Simulation summary

Ti4ZrTe10 in P-3m1 | LDA | electronic DOS in a window of about ±0.4 eV centered on the Fermi energy 0.536 states/eV per atom
AmS$_{2}$ (americium disulfide) in P2$_{1}$/m | HSE (remark: not the ground state) | electronic DOS in a window of about ±0.4 eV centered on the Fermi energy 0.168 states/eV per atom | maximum local spin moment 5.728 Bohr magnetons
IrRhZnAl in P4$_{2}$22 | AM05 (remark: doubtful) | electronic DOS in a window of about ±0.4 eV centered on the Fermi energy 0.339 states/eV per atom
Zr$_{4}$NiPt$_{3}$Ge$_{4}$ in Pm, -1.5% uniaxial strain along [010] | GGA-PBEsol | electronic DOS in a window of about ±0.4 eV centered on the Fermi energy 0.316 states/eV per atom | energy relative to the unstrained structure 2.279 meV per atom | σ$_{uniaxial}$ (tensile > 0) -2.832 GPa
pyrochlore yttrium ruthenate, -1% uniaxial strain along [001] | GGA-PBEsol | electronic DOS in a window of about ±0.4 eV centered on the Fermi energy 0.696 states/eV per atom | spin polarization near the Fermi level -13.59 % | maximum local spin moment 0.215 Bohr magnetons [expt.: unstrained Y2Ru2O7 (Fd-3m): ordered moment = 1.36 μB (for Ru, roughly, by neutron scattering)]
C8H8O2Te2 in P-1, -1% biaxial strain in the (001) plane | rVV10 | electronic DOS in a window of about ±0.4 eV centered on the Fermi energy 0.103 states/eV per atom | energy relative to the unstrained structure 0.256 meV per atom | average of the two in-plane principal stresses (tension taken as positive) -0.342 GPa
Nb3AlN2 in P63/mmc | SCAN+rVV10 | electronic DOS in a window of about ±0.4 eV centered on the Fermi energy 0.570 states/eV per atom
PtNi$_{3}$Si$_{4}$ in Cmc2$_{1}$, +0.75% shear strain between [100] and [010] | r²SCAN | electronic DOS in a window of about ±0.4 eV centered on the Fermi energy 0.275 states/eV per atom | energy relative to the unstrained structure 0.252 meV per atom | τ 0.851 GPa
Pd3NiSn2Sb6 in R-3, +1.5% biaxial strain in the (10-10) plane, other dimensions held | r²SCAN | electronic DOS in a window of about ±0.4 eV centered on the Fermi energy 0.415 states/eV per atom | energy relative to the unstrained structure 5.974 meV per atom | average of the two in-plane principal stresses (tension taken as positive) 2.750 GPa
Cd$_{4}$Cu$_{2}$S$_{5}$O in C2/m | GGA-PBEsol | electronic DOS in a window of about ±0.4 eV centered on the Fermi energy 0.252 states/eV per atom
Co$_{5}$CuTi$_{6}$ in Cmmm | GGA-PBEsol | electronic DOS in a window of about ±0.4 eV centered on the Fermi energy 1.124 states/eV per atom | spin polarization near the Fermi level 10.43 % | maximum local spin moment 0.747 Bohr magnetons
Ga2Sb4N3P3 in P3m1, on the lattice of Ga2Al4N3P3 | r²SCAN | electronic DOS in a window of about ±0.4 eV centered on the Fermi energy 0.279 states/eV per atom
Fe$_{5}$Ni$_{6}$Al in Immm, +0.75% uniaxial strain along [001] | HSE | electronic DOS in a window of about ±0.4 eV centered on the Fermi energy 0.279 states/eV per atom | spin polarization near the Fermi level -24.17 % | maximum local spin moment 3.347 Bohr magnetons
Sc$_{6}$Ru$_{4}$CuAu in I4/mmm, +3% shear strain between [100] and [001] | r²SCAN | electronic DOS in a window of about ±0.4 eV centered on the Fermi energy 0.462 states/eV per atom | energy relative to the unstrained structure 2.643 meV per atom | τ 1.635 GPa
PdNi$_{6}$Ag$_{3}$Sn$_{2}$ in P$\bar{3}$m1, on the lattice of PdNi6Cu3Sn2 | vdW-DF | electronic DOS in a window of about ±0.4 eV centered on the Fermi energy 0.654 states/eV per atom
RhIn2 in I4/mcm | SCAN+rVV10 | electronic DOS in a window of about ±0.4 eV centered on the Fermi energy 0.463 states/eV per atom
Ru$_{4}$CoIr$_{7}$ in C2, -2.4% uniaxial strain along [010] | GGA-PBEsol | electronic DOS in a window of about ±0.4 eV centered on the Fermi energy 0.963 states/eV per atom | energy relative to the unstrained structure 15.99 meV per atom | σ$_{uniaxial}$ (tensile > 0) -16.38 GPa
Pd6CoSi7 in P4/mmm | GGA-PBEsol | electronic DOS in a window of about ±0.4 eV centered on the Fermi energy 0.428 states/eV per atom | shear modulus (VRH average) 35.12 GPa | modulus of elasticity (Hill average) 99.00 GPa | c$_{11}$ 218.8 GPa | c$_{12}$ 150.7 GPa | c$_{13}$ 173.8 GPa
InSb$_{4}$Te$_{7}$ in P$\bar{3}$m1 | rev-vdW-DF2 | electronic DOS in a window of about ±0.4 eV centered on the Fermi energy 0.276 states/eV per atom
Hf$_{2}$Ir$_{2}$Co$_{2}$InGa in P$\bar{4}$m2, P-4m2 order with 33% unlike pairs | GGA-PBEsol | electronic DOS in a window of about ±0.4 eV centered on the Fermi energy 0.600 states/eV per atom | E$_{rel}$ (reference: P$\bar{4}$m2 ordering, 100% unlike pairs) 66.28 meV per atom
Ni2BC in P21/m | HSE | electronic DOS in a window of about ±0.4 eV centered on the Fermi energy 0.259 states/eV per atom
SrCuTeO$_{6}$ in P$\bar{3}$1c | r²SCAN (remark: doubtful: the cells may be in different spin or electronic states, so their differences needn't come from the stated change) | electronic DOS in a window of about ±0.4 eV centered on the Fermi energy 0.490 states/eV per atom | total-energy difference E − E(ordered P312) 13.15 meV per atom
HfZrAg in I4mm | GGA-PBEsol | electronic DOS in a window of about ±0.4 eV centered on the Fermi energy 0.654 states/eV per atom | total-energy difference E − E(ordered P4/mmm) -1.653 meV per atom
Ba$_{3}$FeSn$_{2}$O$_{9}$ in P$\bar{3}$m1, at 10 GPa | LDA (VWN) | electronic DOS in a window of about ±0.4 eV centered on the Fermi energy 0.285 states/eV per atom | spin polarization near the Fermi level -36.66 % | maximum local spin moment 2.978 Bohr magnetons